DFT results

compound  space group  system  method  remark  result  lab value
ZnBeSi2As4  I-4  -  PET-MAD-S 1.6 (machine-learned potential)  -  elastic constant C44 66.38 GPa; Poisson's ratio (Hill average) 0.216; longitudinal speed of sound in a polycrystal 5.678 km/s; transverse speed of sound in a polycrystal 3.417 km/s; elastic Debye temperature 412.9 K  -
CaO2  Pna21  -2% biaxial strain in the (001) plane  DSH  -  calculated band gap 8.3 eV  -
AgC2N3  Pnma  -  GW (G₀W₀@PBE)  -  calculated band gap 5.4 eV  -
HgCd2AsI3  Pm  -  PBEsol  -  formation energy -0.5 eV per atom  -
Zn2HgCdSe4  Cm  [100] axis strained uniaxially by -2%  HSE06  -  calculated band gap 1.3 eV  -
Ta2TiC2  Immm  -  PBEsol  -  formation energy -0.7 eV per atom  -
Mg4ZnCd3Al4  P-43m  -  PET-OMAD-S (machine-learned potential)  without LO-TO splitting  highest zone-center phonon frequency 252 cm⁻¹  -
B4 MgSe  -  -  r2SCAN  -  volume 26 Å³ per atom  -
TaRbOI2Br2  C2  -  HSE06+D3(BJ)  -  formation energy -1.7 eV per atom  -
Hf3CO2  Immm  on the lattice of Hf3CN2  MACE-MPA-0 (machine-learned potential)  -  lowest optical phonon at the zone centre (negative if imaginary) 47.49 cm⁻¹  -
NbNaTe2  P-6m2  -  SCAN0  -  calculated smallest direct gap 1.996 eV  -
AgSbF6  R-3  at a pressure of 6 GPa  AK13  -  mean electronic relative permittivity 2.329; long-wavelength refractive index (mean over directions) 1.526  -
Na2Mg2PBi  P4mm  -  B3PW91  -  calculated band gap 1.5 eV  -
HgCd2S2Se  P1  -  r²SCAN+D3(BJ)  -  mean electron effective mass 0.21 electron masses  -
Hf4Mg2CN  P-3m1  -  rev-vdW-DF2  -  volume 18 Å³ per atom  -
AlIn2BP4  Amm2  -  r2SCAN  without LO-TO splitting  highest zone-center phonon frequency 585 cm⁻¹  -
Ti2NbGe2Si4  C222  -  r2SCAN  -  volume 15 Å³ per atom  -
chalcopyrite ZnSiP2  I-42d  -0.8% uniaxial strain along [100]  PBEsol  -  volume 19 Å³ per atom  -
O3-NiO2  -  -  HSE06+D3  -  lattice constant a 2.761 Å; lattice constant c 13.72 Å; density 4.985 g/cm³; mean distance to the nearest neighbour 1.846 Å  -
Al4InAs4Sb  R3m  with the lattice vectors of InAl4P4Sb  LAK  -  calculated smallest direct gap 1.708 eV  -
SnNi4SiO8  F-43m  at a pressure of 4 GPa  r²SCAN+rVV10  -  net magnetic moment 0.6 μB per atom  -
WP2  C2/m  -  HISS  -  calculated band gap 0.0 eV  WP2 (Cmc21): band gap 0 eV (a metal, no gap)
Fe2Si  P-3m1  (0001) in-plane biaxial strain of +0.5%  LDA  -  calculated band gap 0.0 eV  -
wurtzite GaP  -  (11-20) in-plane biaxial strain of +3%  PBEsol  -  energy relative to the unstrained cell 19.26 meV/atom; mean in-plane stress, positive in tension 5.194 GPa  -